DFT results

Experimentally, ZnSiAs2 (I-42d) has a refractive index of 3.19 (chalcopyrite, at 10600 nm).
Q: What does HSEsol give for chalcopyrite zinc silicon diarsenide (remark: of the electrons alone, at long wavelengths)?
A: The refractive index is 3.21 and the birefringence is 0.0229.

When YPt3 (Pm-3m) is measured, the volume is 16.93 Å³/atom (diffraction).
Task: estimate the optB86b-vdW result for L12 YPt3 [Pm-3m, No. 221].
Answer: volume 17.2 Å³ per atom